Calculated properties

Calculations on ZnFeO2 (space group C2/m, No. 12) with GGA-PBEsol (remark: not the ground state) yield a formation energy of -1.08 eV per atom.
Calculations on SnHg2SrO5 (space group P3m1, No. 156) with LAK (remark: doubtful: it includes the strain energy of another functional's geometry) yield a formation energy of -1.05 eV per atom.
Calculations on NiFe3B4 (space group Pm, No. 6) with optB88-vdW (remark: doubtful: it includes the strain energy of another functional's geometry) yield a formation energy of -0.32 eV per atom.
With GGA-PBEsol, we obtain for MoVN2 (space group P63/mmc, No. 194) (remark: doubtful: it includes the strain energy of another functional's geometry) a formation energy of -0.97 eV per atom.
With GGA-PBE, we obtain for MoTaC2 (space group Pmm2, No. 25) (remark: doubtful: it includes the strain energy of another functional's geometry) a formation energy of -0.20 eV per atom.
With DFT-LDA, we obtain for In3NTe3 (space group P-62m, No. 189) (remark: doubtful: it includes the strain energy of another functional's geometry) a formation energy of 0.15 eV per atom.
Calculations on YMo6S8 (space group R-3) with DFT-LDA yield a formation energy of -1.12 eV per atom.
Calculations on Au2SrO4 (space group I41/a, No. 88) with SevenNet-0 (machine-learned potential) yield a formation energy of -1.10 eV per atom.
Calculations on MoW2NbS8 (space group Pmm2, No. 25) with optB86b-vdW (remark: doubtful: it includes the strain energy of another functional's geometry) yield a formation energy of -1.05 eV per atom.
With GGA-PBEsol, we obtain for Ba3BPO3 (space group P63/mmc, No. 194) a formation energy of -2.32 eV per atom.
With PBE+D3(BJ), we obtain for Zn3CdSeTe3 (space group P3m1, No. 156) (remark: doubtful: it includes the strain energy of another functional's geometry) a formation energy of -0.39 eV per atom.
With GGA-PBE, we obtain for Ru2Ba3LaO9 (space group P63/mmc, No. 194) a formation energy of -2.19 eV per atom.
Calculations on ZrSiO4 (space group P2, No. 3) with SevenNet-0 (machine-learned potential) yield a formation energy of -2.98 eV per atom. Measurements on ZrSiO4 (tetragonal, I41/amd) find a formation enthalpy of -486.4 kcal/mol (298 K).
With GGA-PBE, we obtain for SnZrGe2 (space group P3m1) a formation energy of -0.07 eV per atom.
With PET-OMat-S (machine-learned potential), we obtain for Heusler AlNi2Mn a formation energy of -0.42 eV per atom. In experiments on AlNi2Mn (alloy, Pm-3m), the formation enthalpy is -128 kJ/mol, or -0.3317 eV/atom (high-temperature direct reaction calorimetry).
With PBE+D3(BJ), we obtain for Ta2W2Se5Te3 (space group P3m1) a formation energy of -0.46 eV per atom.
Calculations on ScIn3O6 (space group R3, No. 146) with SevenNet-l3i5+D3(BJ) (machine-learned potential) yield a formation energy of -2.12 eV per atom.
With rVV10, we obtain for GeSb2Se2Te2 (space group R3m, No. 160) a formation energy of -0.18 eV per atom.
With r²SCAN, we obtain for WHfGe2Si2 (space group C2, No. 5) a formation energy of -0.18 eV per atom.
Calculations on WNbTaC3 (space group P3m1, No. 156) with SCAN (remark: doubtful: it includes the strain energy of another functional's geometry) yield a formation energy of -0.30 eV per atom.
Calculations on PdBi (space group P21/c, No. 14) with revPBE (remark: doubtful: it includes the strain energy of another functional's geometry) yield a formation energy of -0.27 eV per atom.
Calculations on MoTi (space group R-3m, No. 166) with r²SCAN yield a formation energy of 0.20 eV per atom.
With SCAN, we obtain for VHfSe4 (space group Pc, No. 7) (remark: doubtful: it includes the strain energy of another functional's geometry) a formation energy of -0.94 eV per atom.
Calculations on PbSnO3 (space group P4mm) with GGA-PBE yield a formation energy of -1.24 eV per atom.